Computed values

DFT (LDA) predicts that 2H-tungsten telluride (P6_3/mmc, no. 194) has a calculated minimum vertical band gap of 1.000 eV.
DFT (LDA) gives the (11-20) surface of Ga4AlP5 (R3m) (5.7 Å film) an ionisation energy of 5.61 eV.
LDA (VWN) gives alpha-ZrSi (Pnma) a DOS within ~0.2 eV of E_F of 0.268 states/eV per atom.
DFT-PBE predicts that the (010) titanium monosilicide surface (Cmmm, no. 65) (6.3 Å thick film) has a surface formation energy of 1.11 J m⁻².
MACE-MPA-0 (machine-learned potential) predicts that the (100) ordered Mg0.5Zn0.5O surface (Pmn2_1, no. 31) (6.6 Å thick film) has a surface formation energy of 1.12 J m⁻².
AM05 gives the (110) surface plane of tungsten arsenide WAs (I4_1md, no. 109) (7.1 Å thick film) (remark: doubtful: it includes the strain energy of another functional's geometry) a surface formation energy of 1.50 J m⁻².
PBE+D3(BJ) gives a nanosheet of BeSiCTe (R3m, no. 160) (number of layers: 1) a DOS within ~0.2 eV of E_F of 0.178 states/eV per atom.
DFT-PBEsol predicts that the Cl_O defect (next to 1 Si) in HfSn2SiO8 (Cmmm, no. 65) (substitution level 1/16) has a cell length a of 6.796 Å, a lattice parameter b of 6.463 Å, a c of 6.325 Å, a d_avg (doped site to nearest atom) of 2.355 Å and a volumetric strain based on volume per atom of 4.528 %.
DFT-PBEsol gives the (110) surface plane of Nb-Co-Pb compound NbCoPb (F-43m, no. 216) (6.3 Å thick film) a vacuum work function of 4.34 eV.
DFT-PBE predicts that Nb3Sb (Pm-3n) has an average volume per atom of 18.6 Å^3/atom. Measurements on it find a volume of 18.19 Å³/atom (diffraction).
DFT-PBE predicts that ordered ScTaAl1.5Ga0.5Si2 (C2, no. 5) has a crystallographic density D_x of 5.956 g/cm3, an avg. NN distance r_NN of 2.678 Å, a cell length a of 9.113 Å, a lattice parameter b of 8.619 Å, a c of 5.076 Å and an angle β between the conventional lattice vectors a and c of 91.30 degrees.
DFT-PBE predicts that the (101) surface plane of iridium cobalt silicide IrCoSi4 (P4/mmm, no. 123) (6.4 Å thick film) has a surface formation energy of 1.12 J m⁻².
DFT-PBEsol predicts that the (100) ordered In0.25Ga0.25Al0.5N surface (I-4, no. 82) (4.6 Å thick film) has an avg. NN distance r_NN of 1.807 Å, a slab thickness between the outermost nuclei of 3.449 Å and a shortest interatomic contact of 1.471 Å.
r2SCAN+D3(BJ) gives the V_Sn (q = 0) defect (next to 3 S and 3 Se) in ordered Sn0.75Ge0.25SSe (P-3m1, no. 164) (pure-element reservoirs, 36-atom supercell) a formation energy E_f of 2.20 eV.
PBE+D3(BJ) gives a nanosheet of hafnium zirconium selenide Hf2ZrSe6 (C2/m, no. 12) (number of layers: 1) an avg. NN distance r_NN of 2.671 Å, a thickness d from the bottommost to the topmost atom of 3.174 Å, a cell length a of 3.764 Å and a lattice parameter b of 19.37 Å.
hybrid DFT (HSE06) gives the (11-20) surface of SnGe2SeTe2 (P3m1) (4.1 Å film) a calculated minimum vertical band gap of 1.210 eV.
DFT (LDA) predicts that the (010) surface plane of frohbergite (iron ditelluride) (12.5 Å thick film) (remark: doubtful) has a DOS within ~0.2 eV of E_F of 0.867 states/eV per atom.
DFT (r2SCAN) gives the (010) SnSi2Ge3 surface (Imm2, no. 44) (film thickness: 12.1 Å, termination: H) a distance between the slab's top and bottom atomic planes, not counting H of 10.30 Å and a minimum interatomic distance excluding H atoms of 2.384 Å.
DFT (LDA) gives the (110) surface plane of Mo-Co-Ni compound Mo2CoNi (Pmmm, no. 47) (6.5 Å thick film) a surface formation energy of 3.07 J m⁻².
DFT-PBEsol gives the Sn_Sc defect in gallium scandium aluminum oxide GaScAl2O6 (R3, no. 146) (substitution level 1/4) a calculated widest band gap in the vicinity of the Fermi level of 2.970 eV and a calculated energy separation between the highest filled and lowest empty states of 0.000 eV.
MEAM (force field) gives the (100) D022 titanium trialuminide surface (I4/mmm, no. 139) (5.8 Å thick film) a surface formation energy of 1.50 J m⁻².
PBE+D3(BJ) predicts that ordered H2Mg0.5Zn0.5O2 (C2/m, no. 12) has a calculated widest band gap in the vicinity of the Fermi level of 3.044 eV and a calculated energy separation between the highest filled and lowest empty states of 3.044 eV.
AM05 gives spinel MgIn2O4 (Fd-3m) an orientationally averaged effective hole mass (harmonic average) of 1.476 mₑ, a G_H of 56.48 GPa, an E_VRH of 148.1 GPa, an elastic stiffness coefficient c11 of 185.8 GPa, an elastic stiffness coefficient c12 of 102.7 GPa and an elastic stiffness coefficient c44 of 69.39 GPa.
DFT-PBEsol gives the (10-10) zirconium mononitride surface (P6_3/mmc, no. 194) (8.2 Å thick film) a surface formation energy of 2.39 J m⁻².
r2SCAN+rVV10 gives InBGaAl2P5 (R3m, no. 160) an electron band mass of 0.21 mₑ.
PBE0@PBE gives Ge substituting for Si (site 2 of 2) in kyanite (Al2SiO5) (P-1) (1 in 4) a calculated widest band gap in the vicinity of the Fermi level of 7.838 eV and a calculated energy separation between the highest filled and lowest empty states of 7.838 eV. Experiment gives undoped Al2SiO5 (kyanite, P-1) a band gap of 9.4 eV (300 K, normal-incidence specular reflectance).
DFT-PBEsol gives the (11-20) In2AlP2As surface (P3m1, no. 156) (8.2 Å thick film) an E_vac − E_CBM of 4.08 eV.
DFT-PBEsol gives ZrCuSiAs (P4/nmm, no. 129) a cell length a of 3.641 Å and a c of 9.501 Å. Experimentally, it has a = 3.661, c = 9.604 Å (powder X-ray diffraction).
DFT (r2SCAN) predicts that the (110) indium(III) antimonide surface (11.7 Å thick film) has an ionisation energy of 4.75 eV. As measured, the (110) surface of InSb (F-43m) has an ionisation energy of 4.77 eV (single crystal, (110) face, 300 K, p-type, 5e14 cm-3, photoelectric emission).
DFT (LDA) predicts that a (11-20) film of NbN (about 9 Å thick, with Ga for the outermost Nb) has a DOS within ~0.2 eV of E_F of 0.275 states/eV per atom.
DFT-PBE gives the (100) beta-AlGaO3 surface (11.8 Å thick film) (remark: doubtful: it includes the strain energy of another functional's geometry) a surface formation energy of 0.42 J m⁻².
DFT (LDA) predicts that the S_Se (q = 0) defect in ordered In2S2.5Se0.5 (C2, no. 5) (pure-element reservoirs, 40-atom supercell) has a formation energy E_f of -0.36 eV.